Computed values

CdEuGeSe4 (Ama2, No. 40) was studied in rev-vdW-DF2, where its volume equals 26.9 Å^3/atom.
In experiments on AgTe (Pnma), the band gap is 0.73 eV (orthorhombic). Within HSE06 with spin-orbit coupling, empressite (AgTe) (on the r2SCAN structure) is found to have a calculated E_g^dir of 0.73 eV.
Experiment gives CdSnP2 (I-42d) an electronic permittivity of 10 (chalcopyrite, 300 K, unpolarized, infrared). chalcopyrite cadmium tin phosphide (I-42d, No. 122) was studied in PBE+D3, where its ε_∞ equals 12.7.
Within HSE06, Li2WO6Te (P21/c, No. 14) is found to have a unit-cell edge length a of 5.374 angstrom, a unit cell dimension b of 13.056 angstrom and a unit-cell angle β of 124.88 deg.
In the lab, BeSe (F-43m) shows a smallest direct gap of 5.5 eV (zincblende, direct gap at zone centre). Within HSE06, zincblende beryllium selenide (F-43m, No. 216) is found to have a calculated E_g^dir of 5.43 eV.
Experiment gives Ni3Ta (Pmmn) a volume of 12.22 Å³/atom (diffraction). Ni3Ta (P21/m, No. 11) was studied in OFR2, where its volume equals 11.9 Å^3/atom.
xenotime holmium phosphate was studied in r2SCAN+D3, where its elastic stiffness c33 equals 397 GPa, its elastic stiffness c44 equals 82.8 GPa and its elastic stiffness c66 equals 19.2 GPa.
Within revTPSS, CuCsS6 (P-1, No. 2) (remark: it relaxed far from the starting structure) is found to have an enthalpy of formation of -0.31 eV/atom.